Relaxed structures from a DFT study of Rh on La's site in LaAlO3 (R-3c)

They can include metastable forms and reference structures, such as a clean host or a free molecule. Learned potentials proposed many of the starting structures, and made any amorphous part.

A periodic cell (Al16La15O48Rh, charge +3, net moment 1 μB), relaxed in DD-RSH-CAM:
80
Lattice="-5.3688 3.0997 8.7405 -5.3688 -3.0997 -8.7405 0 -6.1993 8.7405" pbc="T T T"
Rh -6.261 -3.102 -5.46
O -4.488 -3.096 -5.467
O -6.615 -2.547 -3.517
O -5.073 -4.63 -3.294
O -3.937 -2.113 -3.112
Al -5.306 -3.033 -2.175
O -6.652 -4.028 -1.239
O -5.601 -1.554 -1.085
La -8.06 -1.538 -1.087
La -2.667 -1.527 -1.091
La -5.342 -6.255 -1.019
O -3.992 -3.774 -1.043
Al -8.017 -4.67 -0.015
O -9.294 -0.952 0.943
O -5.042 -7.65 0.959
O -6.693 -5.583 1.031
O -7.754 -3.157 1.033
O -4.003 -0.899 0.999
La -5.315 -3.168 1.052
O -2.41 -3.058 1.089
O -3.99 -5.248 1.184
O -6.749 -0.593 1.285
O -1.247 -0.538 1.359
Al -8.033 -1.732 2.056
Al -2.734 -1.6 2.147
Al -5.294 -6.26 2.179
O -6.623 -7.307 3.144
O -9.304 -2.552 3.146
O -4 -2.472 3.178
La -8.033 -4.652 3.262
O -5.595 -4.675 3.286
La -2.696 -4.659 3.266
La -5.344 0.009 3.272
O -2.861 -0.011 3.29
O -3.926 -6.76 3.396
O -6.75 -2.095 3.379
O -1.233 -2.012 3.413
Al -10.677 -3.139 4.318
Al -5.343 -3.106 4.374
Al -2.667 -7.564 4.496
O -6.757 0.596 5.285
O -7.785 -6.207 5.421
O -9.369 -3.967 5.39
O -3.99 -3.984 5.376
La -5.329 -6.182 5.454
O -2.376 -6.121 5.492
O -6.678 -3.75 5.55
La -7.925 -1.608 5.533
La -2.693 -1.61 5.539
O -5.157 -1.544 5.453
O -1.286 -3.681 5.554
O -4.007 0.918 5.559
Al -8.012 -4.654 6.551
Al -2.648 -4.63 6.565
Al -5.344 -0.005 6.561
O -9.363 -5.574 7.517
O -4.007 -5.546 7.554
O -6.676 -0.905 7.561
O -6.691 -5.317 7.73
O -8.209 -3.111 7.658
La -5.352 -3.114 7.665
O -2.861 -3.107 7.654
O -3.986 -0.657 7.716
O -5.593 1.544 7.676
O -1.322 -5.316 7.774
Al -5.357 -6.19 8.738
Al -8.01 -1.548 8.74
Al -10.662 -6.173 8.799
La -8.015 -4.613 9.774
O -5.143 -4.644 9.824
La -2.689 -4.606 9.763
O -6.691 -2.443 9.758
La -5.326 -0.004 9.808
O -4.006 -2.199 9.915
Al -5.358 -3.103 10.913
O -6.755 -4.132 11.907
O -5.608 -1.558 12.022
O -4.005 -3.745 12.098
Al -2.734 -4.596 13.142
La -5.311 -3.051 14.248

A periodic cell (Al16La15O48Rh, charge +2, net moment 2 μB), relaxed in DD-RSH-CAM with forces of up to 0.10 eV/Å left:
80
Lattice="-5.3688 3.0997 8.7405 -5.3688 -3.0997 -8.7405 0 -6.1993 8.7405" pbc="T T T"
O -5.371 -2.596 -6.185
Rh -5.372 -3.617 -4.741
O -6.637 -2.553 -3.547
O -4.103 -2.557 -3.548
O -5.368 -4.757 -3.132
Al -5.37 -3.08 -2.114
O -5.37 -1.418 -1.355
La -5.37 -6.184 -1.108
La -8.06 -1.548 -1.106
La -2.68 -1.548 -1.102
O -6.715 -3.725 -1.016
O -4.026 -3.724 -1.012
O -9.373 -0.905 0.872
O -6.695 -0.921 0.94
O -4.041 -0.918 0.935
O -1.365 -0.915 0.87
O -6.663 -5.658 0.969
O -4.079 -5.668 0.97
La -5.369 -3.007 1.091
O -8.072 -3.223 1.287
O -2.669 -3.229 1.291
Al -8.071 -1.458 2.155
Al -2.668 -1.459 2.154
Al -5.371 -6.009 2.287
O -7.891 0.196 3.005
O -2.852 0.194 3.003
O -5.373 -4.421 3.076
O -6.736 -6.722 3.324
O -4.009 -6.716 3.334
La -8.05 -4.642 3.273
La -2.691 -4.645 3.273
La -5.371 0.014 3.261
O -6.744 -2.176 3.356
O -4.001 -2.173 3.351
O -9.474 -1.989 3.396
O -1.268 -1.986 3.399
Al -5.37 -3.07 4.353
O -9.393 -4.002 5.341
O -1.347 -4.003 5.345
O -6.74 0.651 5.346
La -5.371 -6.186 5.416
O -6.71 -3.986 5.357
O -4.027 -3.986 5.35
La -7.958 -1.545 5.449
La -2.782 -1.546 5.448
O -3.998 0.65 5.35
O -8.036 -6.345 5.637
O -2.699 -6.347 5.642
O -5.369 -1.658 5.61
Al -8.044 -4.64 6.544
Al -2.699 -4.638 6.544
Al -5.37 0.002 6.519
O -8.054 -2.961 7.45
O -5.371 1.659 7.37
O -2.689 -2.961 7.45
La -5.37 -3.101 7.643
O -6.717 -5.291 7.717
O -4.028 -5.289 7.71
O -6.714 -0.638 7.709
O -4.029 -0.639 7.713
O -9.45 -5.235 7.818
O -1.291 -5.233 7.828
Al -5.37 2.937 8.598
Al -5.37 -6.19 8.694
Al -8.043 -1.547 8.724
Al -2.698 -1.547 8.726
O -6.713 -2.438 9.721
O -4.025 -2.438 9.729
La -7.969 -4.639 9.807
La -2.771 -4.638 9.807
La -5.37 0.032 9.796
O -5.369 -4.752 9.971
Al -5.371 -3.062 10.898
O -5.374 -1.343 11.801
O -6.7 -3.678 12.095
O -4.045 -3.68 12.1
Al -8.073 -4.651 13.014
Al -2.669 -4.652 13.013
Al -5.371 -0.077 13.113
La -5.369 -3.136 14.117

A periodic cell (Al16La15O48Rh, charge +1, net moment 1 μB), relaxed in DD-RSH-CAM:
80
Lattice="-5.3688 3.0997 8.7405 -5.3688 -3.0997 -8.7405 0 -6.1993 8.7405" pbc="T T T"
Al -5.379 -3.088 -8.711
Rh -5.17 -3.649 -4.703
O -6.522 -2.607 -3.639
O -4.063 -2.501 -3.387
O -5.219 -4.728 -3.167
Al -5.365 -3.051 -2.067
O -5.505 -1.413 -1.299
O -6.764 -3.772 -1.128
La -8.103 -1.514 -1.069
La -2.658 -1.51 -1.055
La -5.362 -6.265 -1.002
O -4.056 -3.674 -0.93
Al -2.681 -4.639 0.011
O -6.678 -5.486 0.944
O -9.388 -0.928 0.917
O -1.417 -0.803 0.942
O -4.072 -0.978 0.956
O -5.287 -7.727 1.061
O -4.003 -5.429 1.086
La -5.39 -3.096 1.14
O -6.731 -0.778 1.091
O -8.003 -3.172 1.267
O -2.511 -3.177 1.3
Al -5.378 -6.232 2.182
Al -8.089 -1.508 2.173
Al -2.663 -1.463 2.167
O -5.461 -4.525 3.143
O -2.916 0.155 3.058
O -6.812 -6.817 3.225
La -2.737 -4.696 3.247
La -5.342 0.031 3.235
O -8.308 0.082 3.161
La -8.032 -4.7 3.253
O -3.947 -2.28 3.341
O -4.041 -6.759 3.386
O -9.447 -2.157 3.383
O -6.706 -2.146 3.385
O -1.162 -1.885 3.44
Al -2.724 -7.755 4.323
Al -5.354 -3.103 4.375
O -9.395 -4.081 5.306
O -6.685 0.62 5.307
La -5.381 -6.189 5.4
O -4.03 -4.034 5.354
O -6.715 -3.921 5.433
O -1.367 -3.895 5.37
La -7.906 -1.58 5.494
La -2.746 -1.565 5.478
O -3.926 0.683 5.464
O -7.878 -6.37 5.598
O -2.629 -6.347 5.588
O -5.282 -1.661 5.614
Al -8.048 -4.668 6.547
Al -2.7 -4.658 6.537
Al -5.358 -0.008 6.556
O -8.199 -2.994 7.496
O -2.767 -2.998 7.501
O -5.455 1.632 7.486
O -9.404 -5.406 7.619
O -4.03 -5.38 7.669
O -1.339 -5.28 7.679
La -5.353 -3.139 7.697
O -6.751 -0.709 7.654
O -6.735 -5.249 7.781
O -4.06 -0.646 7.778
Al -5.381 -6.183 8.732
Al -2.699 -1.535 8.741
O -6.7 -2.49 9.683
La -8.123 -4.658 9.836
La -2.635 -4.644 9.818
O -3.992 -2.389 9.826
La -5.384 0.051 9.794
O -5.233 -4.74 9.957
Al -5.379 -3.101 10.904
O -5.51 -1.399 11.817
O -6.762 -3.858 11.991
O -4.099 -3.696 12.184
Al -2.662 -4.666 13.024
Al -5.36 -0.134 13.104
La -5.391 -3.151 14.216

A periodic cell (Al16La15O48Rh), relaxed in DD-RSH-CAM with forces of up to 0.18 eV/Å left:
80
Lattice="-5.3688 3.0997 8.7405 -5.3688 -3.0997 -8.7405 0 -6.1993 8.7405" pbc="T T T"
Rh -4.865 -3.977 -5.465
Al -2.745 -1.55 -4.358
O -5.2 -4.503 -3.513
O -6.825 -2.315 -3.159
O -4.065 -2.058 -3.144
Al -5.355 -3.057 -2.233
O -6.605 -4.089 -1.184
O -3.934 -3.85 -1.184
La -8.031 -1.554 -1.143
La -2.684 -1.544 -1.097
La -5.376 -6.219 -1.049
O -5.504 -1.635 -0.961
Al -0.044 0.01 0.042
O -5.319 -7.641 0.963
O -2.573 -3.061 1.031
O -7.921 -3 0.965
O -1.551 -0.605 0.953
O -6.791 -5.429 1.144
O -4.108 -5.276 1.089
La -5.33 -3.127 1.073
O -6.865 -0.517 1.096
O -4.181 -0.868 1.194
O -9.603 -0.85 1.319
Al -7.947 -1.563 2.124
Al -5.383 -6.237 2.204
Al -2.654 -1.497 2.166
O -1.104 -2.141 3.145
O -3.927 -6.84 3.224
O -6.568 -2.221 3.162
O -6.719 -6.964 3.273
La -7.989 -4.753 3.273
O -5.451 -4.66 3.328
La -2.723 -4.69 3.276
O -9.285 -2.517 3.273
O -3.838 -2.496 3.315
La -5.314 0.017 3.274
O -2.847 -0.022 3.327
O -8.329 -0.117 3.405
Al -8.014 -7.756 4.346
Al -0.043 -3.199 4.426
Al -5.349 -3.094 4.369
La -5.383 -6.241 5.422
O -8.01 -6.13 5.405
O -2.524 -6.11 5.354
O -6.844 -3.695 5.424
O -5.263 -1.502 5.378
La -2.672 -1.47 5.426
O -1.486 -3.607 5.455
La -8.005 -1.544 5.529
O -6.798 0.696 5.518
O -4.109 0.919 5.463
O -4.156 -3.965 5.559
O -9.548 -3.937 5.586
Al -5.353 -0.017 6.548
Al -8.056 -4.657 6.572
Al -2.687 -4.647 6.553
O -6.576 -5.366 7.528
O -1.202 -5.349 7.509
O -3.911 -5.631 7.643
La -5.34 -3.144 7.644
O -6.61 -0.956 7.644
O -3.923 -0.733 7.565
O -9.266 -5.628 7.732
O -8.143 -3.173 7.73
O -5.438 1.479 7.734
O -2.803 -3.19 7.764
Al -5.369 -6.197 8.737
Al -8.049 -1.573 8.743
Al -2.677 -1.552 8.719
O -5.224 -4.58 9.729
La -5.405 -0.044 9.765
La -2.648 -4.662 9.872
La -8.139 -4.626 9.872
O -6.804 -2.395 9.91
O -4.113 -2.118 9.871
Al -5.386 -3.115 10.922
O -6.662 -4.127 11.972
O -3.98 -3.808 11.965
O -5.535 -1.622 12.129
La -5.37 -3.152 14.22

A periodic cell (Al16La15O48Rh, charge -1, net moment 1 μB), relaxed in DD-RSH-CAM with forces of up to 0.11 eV/Å left:
80
Lattice="-5.3688 3.0997 8.7405 -5.3688 -3.0997 -8.7405 0 -6.1993 8.7405" pbc="T T T"
Rh -4.926 -3.87 -5.465
Al -8.011 -1.561 -4.395
Al -2.737 -1.556 -4.361
O -5.223 -4.506 -3.478
O -6.833 -2.311 -3.138
O -4.061 -2.054 -3.138
Al -5.355 -3.067 -2.232
O -6.602 -4.091 -1.168
O -3.923 -3.859 -1.193
La -5.371 -6.213 -1.066
La -8.038 -1.553 -1.126
La -2.676 -1.556 -1.098
O -5.493 -1.647 -0.952
Al -5.369 -0.004 -0.003
Al -0.035 0.005 0.041
O -5.32 -7.633 0.944
O -7.924 -2.998 0.94
O -1.556 -0.607 0.945
O -2.58 -3.056 1.013
O -4.115 -5.268 1.088
La -5.339 -3.127 1.08
O -6.868 -0.536 1.1
O -6.796 -5.43 1.156
O -4.182 -0.863 1.204
O -9.588 -0.834 1.285
Al -5.38 -6.241 2.205
Al -7.996 -1.585 2.16
Al -2.652 -1.507 2.17
O -1.145 -2.174 3.141
O -3.908 -6.838 3.212
O -6.549 -2.23 3.151
O -6.699 -6.996 3.275
La -7.997 -4.741 3.273
O -5.444 -4.676 3.345
La -2.705 -4.676 3.275
O -9.199 -2.669 3.276
O -3.85 -2.507 3.309
La -5.334 0.008 3.274
O -2.858 -0.035 3.337
O -8.278 -0.099 3.407
Al -5.347 -3.096 4.369
O -2.53 -6.106 5.346
La -5.383 -6.248 5.415
O -8.009 -6.126 5.393
O -6.839 -3.685 5.435
O -1.469 -3.615 5.448
O -5.264 -1.496 5.366
La -2.642 -1.478 5.41
La -8.043 -1.55 5.484
O -6.8 0.703 5.536
O -4.113 0.927 5.462
O -4.152 -3.957 5.569
O -9.549 -3.935 5.612
Al -5.352 -0.022 6.549
Al -8.053 -4.659 6.574
Al -2.681 -4.65 6.553
O -6.571 -5.383 7.518
O -1.195 -5.362 7.5
O -3.914 -0.749 7.546
O -3.903 -5.642 7.645
La -5.34 -3.14 7.644
O -6.601 -0.969 7.646
O -9.264 -5.629 7.719
O -8.131 -3.187 7.747
O -5.433 1.466 7.743
O -2.788 -3.201 7.772
Al -8.044 -1.576 8.742
Al -2.677 -1.555 8.718
O -5.237 -4.58 9.72
La -5.381 -0.014 9.812
La -8.145 -4.656 9.887
La -2.643 -4.665 9.88
O -6.812 -2.392 9.925
O -4.125 -2.118 9.856
Al -5.384 -3.117 10.921
O -3.968 -3.821 11.946
O -6.645 -4.12 11.981
O -5.533 -1.644 12.141
Al -5.368 -0.067 13.131
La -5.365 -3.143 14.214

A periodic cell (Al16La15O48Rh, charge -2, net moment 2 μB), relaxed in DD-RSH-CAM:
80
Lattice="-5.3688 3.0997 8.7405 -5.3688 -3.0997 -8.7405 0 -6.1993 8.7405" pbc="T T T"
Rh -5.102 -2.643 -5.465
Al -5.379 -6.164 -4.385
Al -8.036 -1.571 -4.379
O -5.222 -4.683 -3.233
O -6.823 -2.38 -3.177
O -4.043 -2.156 -3.172
Al -5.376 -3.112 -2.206
La -5.382 -6.204 -1.111
O -6.662 -4.061 -1.129
O -3.965 -3.785 -1.091
La -8.056 -1.565 -1.095
La -2.679 -1.563 -1.079
O -5.538 -1.605 -1.019
Al -0.004 -0.014 0.015
O -5.212 -7.68 0.979
O -7.861 -3.066 1.042
O -2.512 -3.081 1.025
O -9.386 -0.901 0.987
O -1.444 -0.666 1.04
O -6.792 -5.534 1.093
O -4.106 -5.238 1.146
La -5.37 -3.088 1.087
O -4.085 -0.878 1.098
O -6.746 -0.598 1.147
Al -5.387 -6.197 2.175
Al -8.078 -1.547 2.188
Al -2.646 -1.542 2.194
O -6.709 -7.088 3.222
O -9.321 -2.552 3.217
O -3.988 -2.517 3.207
O -3.939 -6.828 3.273
La -8.062 -4.671 3.274
O -5.566 -4.694 3.334
La -2.668 -4.631 3.275
O -1.349 -2.341 3.273
O -6.652 -2.235 3.278
O -8.148 -0.058 3.329
O -2.914 -0.053 3.334
La -5.382 -0.021 3.277
Al -5.372 -3.106 4.376
Al -8.038 1.534 4.373
La -5.38 -6.259 5.432
O -2.485 -6.175 5.401
O -7.884 -6.142 5.4
La -8.12 -1.529 5.414
O -5.148 -1.515 5.399
La -2.615 -1.512 5.414
O -9.457 -3.976 5.458
O -4.096 -4.011 5.451
O -6.775 -3.674 5.53
O -1.414 -3.714 5.522
O -6.765 0.651 5.462
O -4.094 0.96 5.505
Al -5.363 -0.018 6.55
Al -2.696 -4.663 6.554
Al -8.054 -4.643 6.556
O -9.352 -5.603 7.57
O -3.974 -5.629 7.573
O -6.654 -5.332 7.643
O -1.288 -5.331 7.634
La -5.369 -3.101 7.644
O -6.655 -0.979 7.581
O -3.963 -0.671 7.643
O -8.253 -3.161 7.72
O -2.885 -3.158 7.711
O -5.547 1.495 7.68
Al -5.36 -6.199 8.734
Al -8.056 -1.569 8.737
Al -2.7 -1.555 8.74
O -5.162 -4.604 9.757
O -6.795 -2.453 9.843
La -8.098 -4.689 9.861
La -2.627 -4.701 9.873
O -4.106 -2.118 9.888
La -5.371 0.076 9.878
Al -5.37 -3.107 10.913
O -6.644 -4.073 11.958
O -3.972 -3.783 12.004
O -5.548 -1.616 12.086
La -5.36 -3.094 14.201

A periodic cell (Al16La15O48Rh, charge -3, net moment 1 μB), relaxed in DD-RSH-CAM:
80
Lattice="-5.3688 3.0997 8.7405 -5.3688 -3.0997 -8.7405 0 -6.1993 8.7405" pbc="T T T"
Al -5.375 -3.103 -8.712
Rh -5.135 -2.696 -5.464
Al -5.377 -6.159 -4.387
O -5.226 -4.681 -3.233
O -6.812 -2.349 -3.171
O -3.961 -2.143 -3.076
Al -5.366 -3.108 -2.219
O -6.689 -4.055 -1.155
La -5.385 -6.191 -1.127
O -3.993 -3.815 -1.071
La -8.057 -1.56 -1.095
La -2.665 -1.561 -1.065
O -5.541 -1.623 -1
O -5.243 -7.603 0.884
O -2.505 -3.073 1.013
O -7.875 -3.047 1.023
O -9.364 -0.875 0.983
O -1.441 -0.667 1.04
O -6.779 -5.48 1.091
La -5.371 -3.098 1.087
O -4.076 -0.873 1.096
O -4.092 -5.226 1.172
O -6.732 -0.602 1.158
Al -5.387 -6.208 2.174
Al -8.076 -1.545 2.193
Al -2.643 -1.539 2.196
O -6.758 -7.032 3.195
O -9.32 -2.558 3.21
O -3.995 -2.517 3.192
O -3.925 -6.803 3.273
La -8.051 -4.682 3.28
La -2.673 -4.632 3.274
O -1.363 -2.366 3.273
O -6.654 -2.267 3.265
O -2.919 -0.055 3.342
La -5.394 -0.015 3.269
O -5.56 -4.701 3.351
O -8.076 -0.072 3.356
Al -5.371 -3.111 4.377
Al -8.048 1.528 4.375
Al -2.667 1.531 4.356
La -5.369 -6.336 5.378
O -2.479 -6.156 5.374
O -7.892 -6.132 5.389
La -8.137 -1.509 5.401
O -5.152 -1.504 5.379
La -2.607 -1.5 5.398
O -9.455 -3.965 5.458
O -4.092 -3.991 5.459
O -6.778 -3.655 5.544
O -1.41 -3.706 5.534
O -6.724 0.689 5.462
O -4.069 0.955 5.524
Al -2.702 -4.669 6.551
Al -8.055 -4.647 6.562
Al -5.36 -0.022 6.55
O -9.366 -5.614 7.553
O -3.985 -5.641 7.555
O -1.301 -5.369 7.616
O -6.661 -5.345 7.642
La -5.378 -3.122 7.643
O -6.675 -0.989 7.554
O -3.98 -0.702 7.642
O -8.255 -3.176 7.738
O -2.882 -3.179 7.739
O -5.53 1.475 7.706
Al -5.362 -6.201 8.728
Al -8.058 -1.577 8.739
Al -2.705 -1.555 8.739
O -5.146 -4.597 9.742
O -6.778 -2.439 9.835
La -8.168 -4.72 9.913
La -2.607 -4.704 9.888
O -4.096 -2.113 9.908
La -5.362 0.092 9.893
Al -5.375 -3.109 10.912
O -6.655 -4.068 11.942
O -4 -3.8 12.02
O -5.546 -1.621 12.1
La -5.362 -3.101 14.204

A periodic cell (Al16La15O48Rh, charge -4), relaxed in DD-RSH-CAM:
80
Lattice="-5.3688 3.0997 8.7405 -5.3688 -3.0997 -8.7405 0 -6.1993 8.7405" pbc="T T T"
Al -5.373 -3.106 -8.701
Rh -6.002 -3.463 -4.964
Al -2.726 -1.579 -4.394
O -4.034 -2.145 -3.157
O -5.104 -4.798 -3.082
O -6.834 -2.179 -3.05
Al -5.337 -3.084 -2.181
La -5.388 -6.201 -1.101
O -6.625 -4.018 -1.104
O -3.933 -3.749 -1.088
La -2.67 -1.558 -1.102
La -8.056 -1.54 -1.068
O -5.496 -1.591 -0.999
O -5.254 -7.672 0.981
O -2.569 -3.077 0.979
O -7.894 -3.049 1.038
O -9.429 -0.9 1.034
O -1.495 -0.678 0.975
O -6.798 -5.499 1.109
O -4.117 -5.267 1.111
La -5.372 -3.106 1.084
O -4.137 -0.918 1.093
O -6.801 -0.565 1.086
Al -2.683 -1.553 2.133
Al -5.38 -6.237 2.199
Al -8.104 -1.523 2.198
O -1.336 -2.55 3.105
O -3.924 -6.83 3.242
O -3.951 -2.494 3.225
O -6.62 -2.233 3.213
O -3.06 0.069 3.183
O -6.727 -6.975 3.26
La -8.03 -4.669 3.269
O -5.508 -4.668 3.323
La -2.672 -4.641 3.282
O -9.284 -2.561 3.265
O -8.073 -0.038 3.32
La -5.427 -0.005 3.265
Al -8.057 -7.698 4.347
Al -10.714 -3.12 4.356
Al -5.352 -3.08 4.375
La -2.419 -1.377 5.234
La -5.391 -6.294 5.402
O -2.524 -6.16 5.387
O -7.931 -6.1 5.4
La -8.108 -1.506 5.41
O -5.226 -1.496 5.379
O -9.487 -4.036 5.476
O -4.149 -4.021 5.499
O -1.426 -3.726 5.474
O -6.817 -3.649 5.47
O -6.778 0.687 5.494
O -4.099 0.971 5.462
Al -8.052 -4.63 6.548
Al -2.695 -4.639 6.547
Al -5.335 -0.017 6.534
O -9.303 -5.581 7.645
O -3.923 -5.624 7.617
O -6.597 -5.301 7.585
O -1.243 -5.332 7.586
La -5.321 -3.083 7.605
O -6.62 -0.97 7.609
O -3.946 -0.657 7.626
O -2.841 -3.177 7.749
O -8.235 -3.139 7.695
O -5.504 1.509 7.673
Al -5.351 -6.19 8.725
Al -8.053 -1.561 8.727
Al -2.697 -1.541 8.712
O -5.164 -4.603 9.767
O -4.13 -2.108 9.847
La -8.149 -4.683 9.895
La -2.615 -4.694 9.899
O -6.815 -2.449 9.861
La -5.378 0.08 9.87
Al -5.368 -3.096 10.911
O -6.641 -4.049 11.971
O -3.964 -3.719 11.995
O -5.506 -1.644 12.095
La -5.378 -3.1 14.195

A periodic cell (Al16La15O48Rh, charge +4), relaxed in HSE06 with forces of up to 0.14 eV/Å left:
80
Lattice="-5.3688 3.0997 8.7405 -5.3688 -3.0997 -8.7405 0 -6.1993 8.7405" pbc="T T T"
Rh -6.224 -3.102 -5.448
O -4.523 -3.095 -5.408
O -6.632 -2.575 -3.571
O -5.082 -4.661 -3.268
O -3.964 -2.199 -3.222
Al -5.301 -3.075 -2.182
O -6.65 -4.019 -1.249
O -5.588 -1.554 -1.146
La -8.056 -1.534 -1.073
La -2.667 -1.537 -1.111
La -5.334 -6.256 -1.024
O -3.981 -3.751 -1.04
Al -8.019 -4.67 -0.018
O -5.034 -7.638 0.955
O -6.693 -5.572 1.031
O -7.773 -3.146 1.029
O -9.305 -0.899 1.011
O -3.987 -0.898 0.982
La -5.326 -3.16 1.051
O -2.388 -3.041 1.084
O -3.996 -5.222 1.181
O -6.732 -0.611 1.26
O -1.236 -0.503 1.423
Al -8.024 -1.722 2.073
Al -2.745 -1.604 2.149
Al -5.285 -6.241 2.166
O -6.609 -7.323 3.145
O -9.301 -2.53 3.177
O -4.002 -2.472 3.175
O -5.602 -4.675 3.28
La -2.693 -4.657 3.264
La -8.04 -4.646 3.265
La -5.347 0.008 3.272
O -2.854 -0.007 3.287
O -3.918 -6.754 3.376
O -6.74 -2.087 3.38
O -1.226 -1.996 3.414
Al -10.672 -3.14 4.345
Al -5.351 -3.101 4.372
Al -2.658 -7.573 4.467
O -6.751 0.607 5.3
O -7.769 -6.215 5.422
O -9.37 -3.997 5.395
O -3.99 -3.984 5.371
La -5.319 -6.156 5.455
O -2.4 -6.147 5.508
O -6.679 -3.755 5.546
La -7.938 -1.61 5.538
La -2.718 -1.632 5.545
O -5.154 -1.543 5.452
O -1.293 -3.698 5.555
O -4.01 0.927 5.57
Al -8.01 -4.66 6.55
Al -2.655 -4.635 6.569
Al -5.347 -0.008 6.566
O -9.359 -5.592 7.518
O -4.006 -5.544 7.555
O -6.673 -0.908 7.566
O -6.692 -5.324 7.726
O -8.212 -3.113 7.663
La -5.361 -3.117 7.662
O -2.863 -3.106 7.651
O -3.983 -0.659 7.715
O -5.597 1.544 7.727
O -1.324 -5.327 7.785
Al -5.353 -6.189 8.731
Al -8.007 -1.541 8.743
Al -10.652 -6.152 8.789
La -8.004 -4.608 9.767
O -5.145 -4.644 9.82
La -2.709 -4.581 9.75
O -6.692 -2.436 9.761
La -5.315 -0.031 9.81
O -4.005 -2.2 9.912
Al -5.36 -3.104 10.912
O -6.744 -4.134 11.904
O -5.608 -1.551 12.022
O -4.004 -3.74 12.096
Al -2.755 -4.586 13.142
La -5.324 -3.05 14.248

A periodic cell (Al16La15O48Rh, charge +3, net moment 3 μB), relaxed in HSE06 with forces of up to 0.11 eV/Å left:
80
Lattice="-5.3688 3.0997 8.7405 -5.3688 -3.0997 -8.7405 0 -6.1993 8.7405" pbc="T T T"
Rh -6.223 -3.12 -5.435
O -4.442 -3.133 -5.417
O -6.625 -2.523 -3.501
O -5.082 -4.604 -3.332
O -3.945 -2.088 -3.098
Al -5.307 -3.045 -2.187
O -6.648 -4.045 -1.244
O -3.995 -3.783 -1.051
O -5.609 -1.569 -1.066
La -8.062 -1.541 -1.091
La -2.672 -1.532 -1.097
La -5.336 -6.25 -1.031
Al -8.018 -4.671 -0.015
O -9.29 -0.946 0.933
O -5.036 -7.649 0.956
O -6.699 -5.585 1.039
O -7.742 -3.146 1.026
O -3.992 -0.883 1.003
La -5.312 -3.156 1.051
O -2.408 -3.052 1.072
O -4 -5.235 1.185
O -6.745 -0.58 1.294
O -1.227 -0.536 1.379
Al -8.04 -1.716 2.064
Al -2.727 -1.602 2.148
Al -5.291 -6.255 2.177
O -9.309 -2.573 3.132
O -6.601 -7.326 3.152
O -4.005 -2.476 3.171
La -8.039 -4.652 3.259
O -5.606 -4.677 3.289
La -2.697 -4.66 3.266
La -5.343 0.002 3.278
O -2.843 -0.018 3.301
O -3.922 -6.755 3.386
O -6.757 -2.091 3.385
O -1.241 -2.037 3.393
Al -10.679 -3.123 4.327
Al -5.35 -3.101 4.373
Al -2.674 -7.576 4.484
O -6.765 0.588 5.282
O -7.784 -6.194 5.41
O -9.371 -3.957 5.396
O -3.989 -3.981 5.374
O -5.142 -1.54 5.447
La -5.329 -6.174 5.456
O -2.364 -6.117 5.479
La -7.953 -1.598 5.527
La -2.691 -1.606 5.54
O -6.682 -3.739 5.554
O -1.288 -3.67 5.566
O -4.017 0.928 5.556
Al -8.014 -4.652 6.551
Al -2.65 -4.631 6.567
Al -5.352 -0.005 6.556
O -9.367 -5.58 7.508
O -4.008 -5.56 7.545
O -6.674 -0.918 7.556
O -6.695 -5.326 7.727
O -8.215 -3.118 7.668
La -5.364 -3.118 7.664
O -2.876 -3.113 7.662
O -3.984 -0.656 7.712
O -5.606 1.542 7.679
O -1.329 -5.324 7.781
Al -5.359 -6.19 8.741
Al -8.012 -1.549 8.739
Al -10.659 -6.173 8.793
La -8.018 -4.614 9.781
O -5.134 -4.636 9.813
La -2.685 -4.603 9.767
O -6.695 -2.437 9.766
La -5.325 -0.005 9.803
O -4.013 -2.182 9.918
Al -5.36 -3.106 10.914
O -6.745 -4.147 11.901
O -5.615 -1.571 12.042
O -3.994 -3.753 12.084
Al -2.729 -4.596 13.143
La -5.309 -3.051 14.242

A periodic cell (Al16La15O48Rh, charge +4), relaxed in DD-RSH-CAM with forces of up to 0.13 eV/Å left:
80
Lattice="-5.3688 3.0997 8.7405 -5.3688 -3.0997 -8.7405 0 -6.1993 8.7405" pbc="T T T"
Rh -6.274 -3.085 -5.453
O -4.535 -3.022 -5.405
O -6.608 -2.562 -3.54
O -3.955 -2.277 -3.327
O -5.057 -4.754 -3.12
Al -5.366 -3.196 -2.174
O -6.701 -3.984 -1.189
O -5.547 -1.554 -1.189
La -5.371 -6.227 -1.115
La -8.049 -1.547 -1.082
O -3.954 -3.669 -0.991
La -2.612 -1.511 -0.995
Al -8.029 -4.66 -0.01
O -5.056 -7.63 0.942
O -6.699 -5.55 1.018
O -9.272 -0.908 0.964
O -3.995 -0.909 0.993
O -7.793 -3.154 1.051
La -5.333 -3.146 1.054
O -2.38 -3.049 1.128
O -3.953 -5.256 1.246
O -6.711 -0.628 1.252
O -1.255 -0.526 1.346
Al -5.365 -6.215 2.089
Al -8.02 -1.721 2.063
Al -2.724 -1.58 2.161
O -6.605 -7.305 3.142
O -9.274 -2.498 3.188
O -3.994 -2.463 3.184
O -3.957 -6.992 3.341
O -5.551 -4.74 3.303
La -8.051 -4.634 3.271
La -2.616 -4.538 3.274
La -5.326 -0.013 3.266
O -2.873 0.006 3.276
O -6.714 -2.119 3.36
O -1.254 -1.99 3.423
Al -5.35 -3.099 4.378
Al -10.653 -3.024 4.389
O -6.776 0.593 5.311
O -7.786 -6.23 5.436
O -9.352 -4.039 5.366
O -4 -3.972 5.381
O -2.502 -6.172 5.477
La -5.375 -6.108 5.523
O -6.676 -3.781 5.536
O -1.328 -3.762 5.507
La -8.018 -1.66 5.536
La -2.699 -1.613 5.548
O -5.151 -1.542 5.454
O -4.015 0.91 5.56
Al -8.018 -4.664 6.543
Al -2.67 -4.638 6.56
Al -5.352 -0.013 6.571
O -9.354 -5.569 7.523
O -3.999 -5.533 7.581
O -8.22 -3.098 7.646
O -2.843 -3.101 7.644
O -6.682 -0.888 7.57
O -6.679 -5.324 7.707
O -1.327 -5.343 7.733
La -5.352 -3.073 7.665
O -4 -0.668 7.72
O -5.578 1.547 7.697
Al -5.349 -6.19 8.735
Al -7.996 -1.532 8.75
Al -10.651 -6.153 8.804
La -8.013 -4.612 9.704
La -2.7 -4.585 9.741
O -6.68 -2.435 9.749
O -5.15 -4.653 9.84
La -5.289 0.016 9.84
O -3.998 -2.217 9.907
Al -5.35 -3.087 10.903
O -6.774 -4.086 11.894
O -5.584 -1.503 11.997
O -4.015 -3.731 12.108
Al -2.753 -4.592 13.147
Al -7.892 -4.492 13.22
La -5.298 -3.015 14.259
